Within r²SCAN, 3C-SiC [#216] (under uniaxial strain of +1% in the [110] direction) is found to have a mean atomic volume of 10.5 A^3/atom. Experimentally, unstrained SiC (F-43m) has a volume of 10.35 Å³/atom (diffraction).
Within PBEsol, SrPd5 [P6/mmm] is found to have a mean atomic volume of 18.1 A^3/atom. Experimentally, it has a volume of 18.37 Å³/atom (diffraction).